Calculated properties

Measurements on InLiSe2 (Pna21) find a band gap of 2.8 eV (295 K, optical absorption). hybrid DFT (HSE06) predicts that chalcopyrite InLiSe₂ (space group No. 122) has a calculated E_g^dir of 2.593 eV.

hybrid DFT (HSE06) predicts that LaTi2Ir3 (space group P4/mmm) has a calculated VBM–CBM gap of 0.00 eV.

hybrid DFT (HSE06) gives In₅Ga₂As₂Sb₅ (space group No. 160) a calculated VBM–CBM gap of 0.00 eV.

LDA (VWN) gives NbCo₂Si₂ (space group No. 139) (in the Co₂HfSi₂ lattice) a DOS within ~0.2 eV of E_F of 0.694 states/eV per atom.